According to MS-B86bl, CaPdBi in F-43m has a ΔHf of -0.70 eV atom⁻¹.
At the revTPSS level, ZnLaPtAu in R3m shows a density of states within about 0.2 eV of the Fermi energy of 0.425 states/eV per atom and an avg. Fermi velocity vF of 6.292 10⁵ m/s.
According to PET-OMat-S (machine-learned potential), tetragonal CaNiGe in P4/nmm, #129 has a ΔHf of -0.54 eV atom⁻¹.
According to rev-vdW-DF2, CdI2-type hafnium diselenide (-0.8% uniaxial strain along [1-100]) (remark: without LO-TO splitting) has a highest optical phonon frequency at Γ of 225 cm^-1.
According to HSE06+D3(BJ), rhombohedral NbS₂H in R3m, #160 has a calculated band gap of 2.22 eV.
According to PBEsol, cubic Cs₃TeO₄Cl in P-43m, #215 has a Poisson's ratio (Voigt–Reuss–Hill average) of 0.305, an aggregate compressional wave velocity VP of 2.723 km s⁻¹, a transverse elastic wave velocity in the polycrystal of 1.443 km s⁻¹ and an elastic-constant Debye temperature TD of 155.5 K.
According to PBEsol+SOC, Gd2MnFe2 in Immm (at 2.5 GPa) has a density of states within about 0.2 eV of the Fermi energy of 1.097 states/eV per atom, a max. atomic spin moment ms of 6.855 μB and a largest orbital moment magnitude on any atom of 0.021 μB.
At the EAM (force field) level, orthorhombic AgZrTa in Cmme, #67 (remark: doubtful: it relaxed to a cell whose proportions differ from the given one's by over 8%; without LO-TO splitting) shows a highest optical phonon frequency at Γ of 190 cm^-1.
At the PBEsol level, rhombohedral ordered Zn₀.₂₅Mg₀.₇₅S₀.₇₅Se₀.₂₅ in R3m, #160 (+1.5% biaxial strain in the (11-20) plane, other dimensions held) shows a minimum optical phonon frequency ω_min at the Γ point (imaginary modes negative) of 41.64 cm^-1, a one-third of the trace of the high-frequency dielectric tensor of 4.790 and a n∞ (orientational average) of 2.188.
According to HSE06, MgAgSb in F-43m has a density of states within about 0.2 eV of the Fermi energy of 0.117 states/eV per atom.
According to r2SCAN, orthorhombic Ge₂N₂O in Cmc2₁, #36 (+2% uniaxial strain along [010]) has an a-axis length of 9.285 angstrom, a unit-cell parameter b of 5.890 angstrom, a cell length c of 5.115 angstrom, a mass density of 4.494 g cm⁻³, a ⟨dNN⟩ of 1.783 angstrom and a minimum first-shell coordination distance d_min of O of 1.758 angstrom. Experimentally, Ge2N2O (Cmc21) has a = 9.312, b = 5.755, c = 5.105 Å (time-of-flight neutron diffraction, on the paper's own axes).
At the PBEsol+SOC level, MnSbO2I in P21/m (remark: not the ground state) shows a max. atomic spin moment ms of 4.355 μB and a largest orbital moment magnitude on any atom of 0.012 μB.